PBE run on orthorhombic SnSrTi₂O₆ (space group Amm2) finished: formation energy = -2.70 eV per atom
PBE run on zinc-blende InAs (space group F-43m), +1.5% uniaxial strain along [111], other dimensions held finished: strain energy = 1.837 meV atom⁻¹, uniaxial stress (+ tensile, − compressive) = 1.349 GPa
LDA run on trigonal PbAl₂TiO₆ (space group P3̄m1) finished: magnetic moment per atom = 0.00 μ_B/atom
EAM (force field) run on orthorhombic Co₂PtAl (space group Pmmm), -0.8% (100) biaxial strain finished: strain energy = 1.250 meV atom⁻¹, ⟨σ∥⟩ (tension positive) = -1.915 GPa
PBEsol run on trigonal GaAlN₂ (space group P3m1), -1% (0001) biaxial strain finished: hole eff. mass (directional harmonic avg.) = 0.598 m_e, strain energy = 3.232 meV atom⁻¹, ⟨σ∥⟩ (tension positive) = -4.632 GPa
PET-OMAD-S (machine-learned potential) run on tetragonal Ti₂PdZn (space group P4/mmm), -2% (001) biaxial strain finished: frequency of the lowest Γ-point optical mode (negative values denote imaginary frequencies) = 127.5 cm^-1
revPBE run on InGaSe₂, 2D form, uniaxial strain εxx = +2%, x ∥ shortest lattice vector finished: strain energy = 2.104 meV atom⁻¹, uniaxial stress as force per unit width (positive for tension) = 0.969 N/m
PBEsol run on tetragonal SrTiO₃ finished: mean atomic volume = 11.9 Å3/atom; vs experimental value: volume 11.84 Å³/atom (diffraction)
PBE run on Ba2Mn2Sb2O (space group P63/mmc), on the lattice of Ba2Mn2Bi2O finished: density of states within about 0.4 eV of the Fermi energy = 0.369 states/eV per atom, spin polarization ratio near the Fermi energy = -23.18 %, maximum local spin moment = 4.115 μB
PBE run on orthorhombic Pb₄SSe₃ (space group Imma) (remark: doubtful: it includes the strain energy of another functional's geometry) finished: total energy with respect to the Pmm2-ordered phase = -0.756 meV atom⁻¹
PBE run on tetragonal Ga₂AlPAs₂ (space group I4̄m2) finished: effective mass of electrons = 0.07 m_e
PET-OMat-S (machine-learned potential) run on SnGeSe2 (space group R-3m), -3% biaxial strain in the (11-20) plane finished: strain energy = 13.56 meV atom⁻¹, ⟨σ∥⟩ (tension positive) = -3.051 GPa